Computed values

* RbSrCl3 (No. 62): an estimate of Eu²⁺'s light (r²SCAN+U ΔSCF and a learned potential's force constants) estimated energy difference between the Eu(II) absorption and emission maxima 0.16 eV, predicted full width at half maximum of Eu²⁺ emission at 300 K 156 meV